Calculated properties

Cs₄Re₆S₁₃ (C2/c, #15)
functional: r2SCAN+rVV10
average volume per atom: 25 Å^3/atom
experiment: volume 25.29 Å³/atom (diffraction)

C10H18O2 (P21)
functional: r2SCAN+rVV10 shifted to the HSE06 gap
photon energy hν at the 1 per micron onset of direct absorption: 5.52 eV
calculated absorption threshold measured from the band-gap energy: 0.09 eV
photon energy hν at the 10 per micron onset of direct absorption: 6.91 eV
α_dir(589 nm): 0.00 per μm
ideal solar cell efficiency for a 0.5 μm thick absorber with direct absorption only: 0.0 %

Cs₂La₂Te₃S (P3m1, #156)
functional: r2SCAN with spin–orbit coupling
magnitude of the valence-band spin splitting: 0.00 meV
spin-orbit-induced spin splitting in the conduction band: 0.00 meV

HfTiW₁₄ (Cmmm, #65)
functional: r2SCAN
reflectance (λ = 450 nm): 53 %
reflectance (λ = 550 nm): 55 %
reflectance (λ = 633 nm): 59 %
reflectance (λ = 650 nm): 59 %

KIn₂F₇ (Immm, #71)
functional: r2SCAN
average Bader volume of K: 20.3 Å3
average Bader volume of In: 10.7 Å3
average Bader volume of F: 14.9 Å3

Ag₂ZnGa₂ (Cmc2₁, #36)
functional: r2SCAN
plasma energy ħω_p: 6.12 eV
rms band velocity at the Fermi level: 10.5 ×10⁵ m/s
electrical resistivity times electron MFP: 14.4 ×10⁻¹⁶ Ω m²
lowest Drude plasma frequency: 5.45 eV
maximum plasma energy ħω_p: 6.73 eV
resistivity × MFP along the best axis: 12.2 ×10⁻¹⁶ Ω m²

Rh₈Pt (I4/mmm, #139)
functional: r2SCAN
average Bader volume of Rh: 13.7 Å3
average Bader volume of Pt: 15.8 Å3

BaCaAuN (Cmcm)
functional: HSE06
calculated band gap with SOC: 0.15 eV

C10H16CoO10 (P-1)
functional: r2SCAN+U+rVV10
shear modulus of elasticity: 10.8 GPa
E: 28.3 GPa
transverse contraction ratio: 0.31
density ρ: 1.89 g cm⁻³
bulk modulus −V(∂P/∂V): 18.0 GPa
universal elastic anisotropy (AU): 5.9

ScHf3Zr3 (P63/m)
functional: r2SCAN
L* value: 81
CIE a*: -2
b*: 1
colour coordinate C* (CIELAB): 2

ThPtPb (F4̄3m, #216)
functional: HSE06
calculated smallest valence-to-conduction band separation at the same k-point: 0.51 eV
calculated band gap with SOC: 0.34 eV
calculated lowest direct bandgap including spin-orbit interaction: 0.34 eV

C₉H₁₆O₄ (C2/c, #15)
functional: r2SCAN+rVV10
calculated bandgap energy: 5.7 eV